Formula & Space group & System & Theory & Remark & Result & experiment \\
\hline
Sr₃Al₂Ge₄ & #12 & Tl replacing Al (Tl_{Al}), sublattice concentration 1/6 & GGA-PBEsol & - & calculated gap between filled and empty levels 0.000 eV & - \\
MoPd₂Au₂(10-10) slab & #164 & 7.2 Å thick film & r2SCAN meta-GGA & - & density of states within about 0.2 eV of the Fermi level 0.716 states/eV per atom & - \\
ordered Ba₀.₂₅Sr₀.₅Ca₀.₂₅S & #65 & - & GAM & doubtful & mean electron mass 0.48 electron masses & - \\
Mn₂Fe₂Co & #166 & - & GGA-PBEsol & - & volume 10.1 Å³ per atom & - \\
LaFeSi & #129 & - & GGA-PBEsol & - & lattice constant a 4.048 Å; lattice constant c 7.025 Å; density 6.428 g/cm³; mean distance to the nearest neighbour 2.531 Å; mean distance from La to its 10 nearest neighbours 3.121 Å & a = 4.11, c = 7.16 Å (tetragonal layered 111-type, powder X-ray diffraction) \\
Y₅Ag & #123 & - & MACE-MPA-0 (machine-learned potential) & without LO-TO splitting & top optical phonon 126 cm⁻¹ & - \\
Nb5Mo & Cmmm & - & DFT-LDA & - & density of states within about 0.2 eV of the Fermi level 1.148 states/eV per atom & - \\
T′-La₂CuO₄ & - & Sc replacing Cu (Sc_{Cu}), sublattice concentration 1/5 & r2SCAN+D3(BJ)-ATM & - & substitution energy -5.64 eV & - \\
Ge₄Sb₂Te₇ & #166 & Cl replacing Te (Cl_{Te}) (site 4 of 4), sublattice concentration 1/28 & r2SCAN+rVV10 & - & lattice constant a 4.233 Å; lattice constant c 72.40 Å; mean distance from the doped site to its 6 nearest neighbours 3.050 Å; change in volume per atom -0.130 % & - \\
W3VS6Se2 & Imm2 & - & HSE06+D3(BJ) & - & density of states within about 0.4 eV of the Fermi level 0.215 states/eV per atom & - \\
La3NPSb & P21/m & - & r2SCAN meta-GGA & - & lattice constant a 9.018 Å; lattice constant b 4.365 Å; lattice constant c 9.645 Å; density 5.239 g/cm³; mean distance to the nearest neighbour 2.629 Å; β of the conventional cell 103.0 ° & - \\
V₂MoSi(110) slab & #40 & 5.8 Å thick film & r2SCAN meta-GGA & - & work function 4.07 eV & - \\
Ca₆SeS₅ & #12 & - & DFT-LDA & - & calculated band gap 2.16 eV & - \\
Al3AsSb2 & I-4m2 & (100) surface, 4.3 Å film & HSE06 hybrid DFT & - & calculated smallest direct gap 2.033 eV & - \\
ordered YSc₂.₅Al₀.₅N₄ & #12 & P replacing N (P_{N}) (next to 4 Sc and 2 Y), sublattice concentration 1/16 & DFT-LDA & doubtful: it includes the strain energy of another functional's geometry & substitution energy 4.26 eV & - \\
MoNiSi(001) slab & #62 & 10.4 Å thick film & GGA-PBEsol & - & work function 4.50 eV & - \\